Simulation summary

Formula & Symmetry & System & experiment & Functional & Remark & Result \\
\hline
K$_{2}$TaNbO$_{6}$ & P4/mmm, tetragonal & - & - & r2SCAN meta-GGA & without LO-TO splitting & ω$_{max}$(Γ) 827 1/cm \\
TaNbCN & P3m1 & +2.4% biaxial strain in the (0001) plane, other dimensions held & - & GGA-PBE & - & computed energy gap 0.00 eV \\
NaCrO$_{2}$ & C2/m, monoclinic & biaxially strained by -4.5% in the (001) plane & - & revTPSS & - & volume 9.6 Å³/atom \\
GaRu3C & Pm-3m & on the lattice of ZrRu3C & - & r2SCAN meta-GGA & - & electronic density of states near the Fermi level (within about 0.2 eV) 0.927 states/eV per atom \\
α-CsCl & - & biaxially strained by +0.75% in the (110) plane & unstrained CsCl (Pm-3m): band gap = 8.0 eV & GW (G0W0 from PBE) & - & computed energy gap 7.44 eV \\
Li$_{3}$Cd & Fm$\bar{3}$m, cubic & - & - & GGA-PBEsol & - & lowest optical-branch frequency at the BZ center (negative for an imaginary mode) 181.1 1/cm \\
MnZnSe$_{2}$ & P3m1, trigonal & biaxially strained by -2.4% in the (11$\bar{2}$0) plane & - & GGA-PBEsol & - & relative change in the (11$\bar{2}$0) interplanar spacing 2.874 % \\
wurtzite InN & P6$_{3}$mc, hexagonal & biaxially strained by +3% in the (0001) plane & unstrained InN (P63mc): volume = 15.39 Å³/atom (diffraction) & GFN1-xTB (tight binding) & - & volume 18.0 Å³/atom \\
PtS$_{2}$ & P$\bar{3}$m1, trigonal & - & density = 7.66 g/cm³ (298 K), a = 3.543, c = 5.039 Å (Cd(OH)2 type, 293 K, X-ray powder diffraction) & PBE+D3(BJ) & - & ρ 8.315 g/cm³; mean distance to the closest neighbouring atom 2.392 Å; lattice parameter a 3.579 Å; lattice constant c 4.665 Å; average distance from the S site to its 3 nearest neighbors 2.392 Å \\
AuCu3-type ThSn$_{3}$ & - & - & - & optB86b-vdW & doubtful & avg. Fermi velocity v$_{F}$ 5.363 10⁵ m/s \\
rutile TiO$_{2}$ & - & biaxially strained by +1% in the (001) plane & unstrained TiO2 (rutile, P42/mnm): smallest direct gap = 3.2 eV & GW (G0W0 from PBE) & - & computed E$_{g}$ (direct) 3.288 eV \\
GaN & - & 2D sheet & - & GGA-PBE & - & hole effective mass (harmonic mean over directions) 1.239 m₀ \\
AgBiO$_{2}$ & Pmc2$_{1}$, orthorhombic & biaxially strained by -1% in the (001) plane & - & PBE+D3 & - & computed E$_{g}$ (direct) 0.789 eV \\
hexagonal diamond Sn & P6$_{3}$/mmc, hexagonal & - & Sn (I41/amd): volume = 27.06 Å³/atom (298 K, diffraction) & GGA-PBEsol & - & volume 34.8 Å³/atom \\
HfTiN$_{2}$ & P4/mmm, tetragonal & - & - & GGA-PBEsol & without LO-TO splitting & ω$_{max}$(Γ) 578 1/cm \\
HfZrO$_{4}$ & Cmmm, orthorhombic & - & - & GGA-PBEsol & doubtful & m$_{e}$* 0.86 m₀ \\
RuMoCN & P$\bar{6}$m2, hexagonal & under an applied pressure of 6 GPa & - & GGA-PBE & - & electronic density of states near the Fermi level (within about 0.2 eV) 0.673 states/eV per atom \\
Li$_{2}$TaNbO$_{6}$ & R$\bar{3}$, rhombohedral & - & - & PET-OMAD-S (machine-learned potential) & - & volume 10.6 Å³/atom \\
WMoSe$_{4}$ & P$\bar{3}$m1, trigonal & biaxially strained by +1% in the (0001) plane & - & PBE+D3(BJ) & - & E(ε) − E(0) 2.524 meV per atom; average in-plane stress (tensile positive) 2.196 GPa \\
NiZnSn$_{8}$ & C222, orthorhombic & biaxially strained by +1.5% in the (100) plane & - & PET-MAD-S 1.6 (machine-learned potential) & - & E(ε) − E(0) 1.460 meV per atom; average in-plane stress (tensile positive) 0.567 GPa \\
TiMoRu$_{2}$ & P4/mmm, tetragonal & - & - & GGA-PBEsol & - & ρ 10.08 g/cm³; mean distance to the closest neighbouring atom 2.618 Å; lattice parameter a 2.958 Å; lattice constant c 6.513 Å; average distance from the Mo site to its 14 nearest neighbors 2.866 Å \\
Ti$_{2}$NbMoO$_{8}$ & Pm, monoclinic & - & - & GGA-PBEsol & doubtful & net spin moment 0.09 μB/atom \\
hexagonal close-packed Zr & - & - & a = 3.22, c = 5.2 Å (hcp), density = 6.52 g/cm³ (α, hcp, 293 K) & GGA-PBEsol & - & lattice parameter a 3.184 Å; lattice constant c 5.118 Å; ρ 6.744 g/cm³; mean distance to the closest neighbouring atom 3.151 Å \\
K2Te & Fm-3m & at 1 GPa & - & HSE06 hybrid DFT & - & computed E$_{g}$ (direct) 3.045 eV \\
FeCoNi & Imm2, orthorhombic & under biaxial strain of +3% in the (001) plane, other dimensions fixed & - & GGA-PBE & - & mean distance to the closest neighbouring atom 2.514 Å; minimum first-shell distance around Fe 2.512 Å; distance from Fe to its farthest first-shell neighbor 2.578 Å \\
CrTi6C4Al & P-6m2 & - & - & GGA-PBE & - & lattice parameter a 3.059 Å; lattice constant c 18.52 Å; ρ 4.583 g/cm³; mean distance to the closest neighbouring atom 2.227 Å; minimum first-shell distance around Cr 2.801 Å; distance from Cr to its farthest first-shell neighbor 3.059 Å \\
Nb$_{6}$PtAl & P$\bar{4}$m2, tetragonal & - & - & PET-OMat-S (machine-learned potential) & - & volume 17.7 Å³/atom \\
Cs$_{2}$AuCuO$_{2}$ & C2/m, monoclinic & - & - & GGA-PBEsol & - & ρ 5.638 g/cm³; mean distance to the closest neighbouring atom 2.240 Å; lattice parameter a 10.62 Å; lattice parameter b 5.825 Å; lattice constant c 5.328 Å; conventional-cell β 93.31 degrees \\
HfSeS & P$\bar{3}$m1, trigonal & biaxially strained by -1.5% in the (0001) plane & - & PET-OMat-S+D3(BJ) (machine-learned potential) & - & E(ε) − E(0) 4.705 meV per atom; average in-plane stress (tensile positive) -2.277 GPa \\
AuAsP2O7 & C2 & - & - & GGA-PBEsol & - & lattice parameter a 6.716 Å; lattice parameter b 9.614 Å; lattice constant c 4.499 Å; ρ 5.225 g/cm³; mean distance to the closest neighbouring atom 1.650 Å; conventional-cell β 102.7 degrees \\
1T-HfS$_{2}$ & P$\bar{3}$m1, trigonal & biaxially strained by -2% in the (0001) plane & unstrained HfS2 (1T, P-3m1): highest zone-centre phonon = 337.4 cm⁻¹ (single crystal, 300 K, Raman scattering) & PET-MAD-S 1.6+D3(BJ) (machine-learned potential) & without LO-TO splitting & ω$_{max}$(Γ) 333 1/cm \\
Ba$_{2}$MnNiO$_{6}$ & P4/mmm, tetragonal & -0.5% uniaxial strain parallel to [110] & - & revPBE & - & net spin moment 0.41 μB/atom \\